DFT results

jalpaite Ag3CuS2; LAK; formation energy from the elements: -0.23 eV per atom
chalcopyrite CdGeP2 [I-42d]; PBEsol; cell length c: 10.836 Å; vs experiment: a = 5.741, c = 10.775 Å
Ba2YbTaO6 [Fm-3m]; PBEsol; formation energy from the elements: -3.11 eV per atom
hexagonal chromium(I) hydride; revPBE; site-resolved spin magnetic moment of Cr: 0.00 Bohr magnetons